Computed values

Calculations on LaTe<sub>3</sub> (lanthanum tritelluride) (space group Cmcm) with BLYP (remark: it relaxed far from the starting structure) yield a formation energy of -1.06 eV/atom. Calculations on Cu<sub>2</sub>La (space group P6/mmm) with LDA yield a formation energy of -0.15 eV/atom. As measured, NbN (phase not stated) has a formation enthalpy of -56.2 kcal/mol, or -1.22 eV/atom (298 K). Calculations on NbN (space group Fm-3m) with BEEF-vdW yield a formation energy of -0.88 eV/atom. Calculations on Hg<sub>3</sub>AsS<sub>4</sub>Cl (space group P6<sub>3</sub>mc) with r2SCAN+rVV10, corrected for spin-orbit coupling yield a formation energy of -0.34 eV/atom. With optB86b-vdW, we obtain for IrSi<sub>3</sub> (iridium trisilicide) (space group P6<sub>3</sub>mc) a formation energy of 0.13 eV/atom. Measurements on As2O5 (P212121) find a formation enthalpy of -217.9 kcal/mol (291 K). Calculations on orthorhombic arsenic pentoxide with B3LYP yield a formation energy of -1.06 eV/atom. Experimentally, ZnSnAs2 (I-42d) has a formation enthalpy of -58.6 kJ/mol. Calculations on chalcopyrite ZnSnAs2 (space group I-42d) with OFR2 yield a formation energy of -0.22 eV/atom. Experimentally, PtS2 (P-3m1) has a formation enthalpy of -108.8 kJ/mol. Calculations on 1T-platinum disulfide with BEEF-vdW, with its ensemble's spread yield a formation energy of -0.32 eV/atom. With r2SCAN-L, we obtain for lorándite TlAsS<sub>2</sub> a formation energy of -0.35 eV/atom. In experiments on PtSn (P63/mmc), the formation enthalpy is -117.2 kJ/mol (298 K, direct calorimetry). With HSEsol, we obtain for NiAs-type PtSn (space group P63/mmc) a formation energy of -0.71 eV/atom. Calculations on Cd<sub>4</sub>As<sub>2</sub>I<sub>3</sub> (space group Pa-3) with vdW-DF3-opt2 yield a formation energy of -0.34 eV/atom. Calculations on perovskite samarium chromite with LDA yield a formation energy of -3.06 eV/atom. With RPBE, we obtain for AuNb<sub>3</sub> (space group Pm-3n) a formation energy of -0.10 eV/atom. With r2SCAN+D3, we obtain for AlZrNi<sub>2</sub> (space group Fm-3m) a formation energy of -0.62 eV/atom. With HSEsol, we obtain for Yb2Ni12P7 (space group P-6) a formation energy of -0.80 eV/atom. Measurements on AlBr3 (P21/c) find a formation enthalpy of -1.33 eV/atom (monoclinic, 298.15 K). With r²SCAN, we obtain for AlBr3 (space group P21/c) a formation energy of -1.26 eV/atom.